Formula, Space group, System, Functional, Remark, Highest Γ-point phonon frequency [cm-1], observed
sulvanite-type Cu3TaSe4, P-43m, +0.8% uniaxial strain along [111], r2SCAN, without LO-TO splitting, 279, -
MnCo2, P-3m1, at 5 GPa, PW91, without LO-TO splitting, 310, -
trigonal Te, P3221, -, r2SCAN+rVV10, without LO-TO splitting, 137, "highest zone-centre phonon 144 cm⁻¹ (crystalline tellurium (helical chains), Raman spectroscopy)"
Ta4CN, P-3, -, PET-MAD-S 1.6 (machine-learned potential), without LO-TO splitting, 678, -